DFT results

Q: What does B3LYP give for Cu1 Dy1 Ge1 (space group P63mc)?
A: The cell volume per atom is 19.7 Å3/atom.

Task: estimate the DFT (r2SCAN) result for Ni3Sn-type Sc3In.
Answer: cell volume per atom 23.1 Å3/atom
In the lab, Sc3In (P63/mmc) shows a volume of 23.13 Å³/atom (diffraction).

Q: What does PBE+D3 give for PdGa (space group P213)?
A: The cell volume per atom is 14.7 Å3/atom.
As measured, it has a volume of 14.68 Å³/atom (295 K, diffraction).

Task: estimate the rev-vdW-DF2 result for K2Ce(PO4)2 (space group I41/amd).
Answer: cell volume per atom 16.2 Å3/atom
In experiments on it, the volume is 15.86 Å³/atom (diffraction).

Q: What does r2SCAN0 give for chalcopyrite MgSiP2 (space group I-42d)?
A: The cell volume per atom is 20.6 Å3/atom.
As measured, it has a volume of 20.65 Å³/atom (diffraction).

Q: What does DFT (LDA) give for half-Heusler HfCoSb (space group F-43m)?
A: The cell volume per atom is 17.5 Å3/atom.

Task: estimate the HSE06+D3 result for beta-K2SO4-type Tl2SeO4 (remark: D3 may have made this false).
Answer: cell volume per atom 20.6 Å3/atom
When it is measured, the volume is 18.84 Å³/atom (291 K, diffraction).

Q: What does MACE-MPA-0 (a learned potential that was trained on PBE), at its own relaxed structure and not DFT's give for cotunnite-type SrH2 (space group Pnma)?
A: The cell volume per atom is 15.2 Å3/atom.
When SrH2 (Pnma) is measured, the volume is 14.93 Å³/atom (293 K, diffraction).

Q: What does PET-OMATPES (a learned potential that was trained on r2SCAN), at its own relaxed structure and not DFT's give for orthorhombic Ag2SO4?
A: The cell volume per atom is 13.7 Å3/atom.
In experiments on it, the volume is 13.40 Å³/atom (diffraction).

Task: estimate the revTPSS result for CsCu2I3 (space group Cmcm).
Answer: cell volume per atom 35.2 Å3/atom
When it is measured, the volume is 35.30 Å³/atom (diffraction).

Task: estimate the HSEsol result for Rh1 Sb3 (space group Im-3).
Answer: cell volume per atom 24.2 Å3/atom
In experiments on it, the volume is 24.59 Å³/atom (diffraction).

Task: estimate the PBE+D3 result for orthorhombic LaGaO3 (space group Pnma).
Answer: cell volume per atom 12.0 Å3/atom
As measured, LaGaO3 (Pnma) has a volume of 11.74 Å³/atom (diffraction).

Task: estimate the PBE0 result for Ba1 O11 Ti5 (space group P21/c).
Answer: cell volume per atom 11.8 Å3/atom
Experimentally, it has a volume of 11.77 Å³/atom (diffraction).

Task: estimate the PBEsol, at 300 K with vibrations, on the crystal relaxed again in that result for cementite (Fe3C).
Answer: cell volume per atom 9.1 Å3/atom
As measured, it has a volume of 9.68 Å³/atom (200 K, diffraction).

Q: What does DFT (PBEsol) give for Lu1 Ni1 (space group Pnma)?
A: The cell volume per atom is 18.0 Å3/atom.

Q: What does revPBE+D3 give for B1 O2 Rb1 (space group R-3c)?
A: The cell volume per atom is 16.6 Å3/atom.
When it is measured, the volume is 16.12 Å³/atom (293 K, diffraction).

Q: What does DFT (PBE) give for cubic BaZrO3 (space group Pm-3m)?
A: The cell volume per atom is 15.1 Å3/atom.
In experiments on it, the volume is 14.73 Å³/atom (diffraction).

Q: What does optB86b-vdW give for B1 GdN?
A: The cell volume per atom is 15.2 Å3/atom.
As measured, it has a volume of 15.62 Å³/atom (diffraction).

Task: estimate the BLYP result for B2 Cs1 Nb1 O6 (space group Pmn21).
Answer: cell volume per atom 15.8 Å3/atom
As measured, it has a volume of 14.58 Å³/atom (diffraction).

Task: estimate the MS2 result for Lu2O3 (space group Ia-3).
Answer: cell volume per atom 13.9 Å3/atom
Measurements on Lu2O3 (Ia-3) find a volume of 14.04 Å³/atom (diffraction).

Task: estimate the B3LYP result for monoclinic B2S3 (space group P21/c) (remark: it relaxed far from the starting structure).
Answer: cell volume per atom 48.5 Å3/atom
In experiments on B2S3 (P21/c), the volume is 20.04 Å³/atom (diffraction).

Task: estimate the optB88-vdW result for wurtzite GaN (space group P63mc).
Answer: cell volume per atom 11.7 Å3/atom
Experiment gives GaN (P63mc) a volume of 11.52 Å³/atom (diffraction).

Task: estimate the r2SCAN+rVV10 result for graphite (C) (space group P63/mmc).
Answer: cell volume per atom 8.7 Å3/atom
In the lab, it shows a volume of 8.82 Å³/atom (diffraction).

Task: estimate the PBE0 result for fangite (Tl3AsS4).
Answer: cell volume per atom 29.7 Å3/atom
In the lab, it shows a volume of 27.39 Å³/atom (diffraction).

Task: estimate the AM05 result for Ce1 Co1 In5 (space group P4/mmm).
Answer: cell volume per atom 21.9 Å3/atom
In the lab, it shows a volume of 22.80 Å³/atom (diffraction).

Task: estimate the DFT (LDA) result for Bi2 Cl8 Hg3 S2 (space group C2/m).
Answer: cell volume per atom 25.1 Å3/atom
Experimentally, Bi2 Cl8 Hg3 S2 (C2/m) has a volume of 26.40 Å³/atom (293 K, diffraction).

Q: What does optB88-vdW give for MgCu2-type ZrZn2?
A: The cell volume per atom is 16.7 Å3/atom.
In experiments on it, the volume is 16.86 Å³/atom (diffraction).

Q: What does OFR2 give for D022 NbAl3 (space group I4/mmm)?
A: The cell volume per atom is 15.7 Å3/atom.

Q: What does vdW-DF-cx give for diamond cubic Si (space group Fd-3m)?
A: The cell volume per atom is 20.2 Å3/atom.
Experimentally, Si (Fd-3m) has a volume of 20.02 Å³/atom (298 K, diffraction).

Task: estimate the DFT (PBEsol) result for In1 P2 Se6 Tl1 (space group P-1).
Answer: cell volume per atom 26.2 Å3/atom
In the lab, In1 P2 Se6 Tl1 (P-1) shows a volume of 26.06 Å³/atom (175 K, diffraction).

Task: estimate the RPBE result for AlB2-type ScB2.
Answer: cell volume per atom 10.2 Å3/atom
Experiment gives it a volume of 10.08 Å³/atom (diffraction).

Q: What does r2SCAN+D3 give for Pr1 Pt2 (space group Fd-3m)?
A: The cell volume per atom is 19.4 Å3/atom.
Experiment gives Pr1 Pt2 (Fd-3m) a volume of 19.09 Å³/atom (diffraction).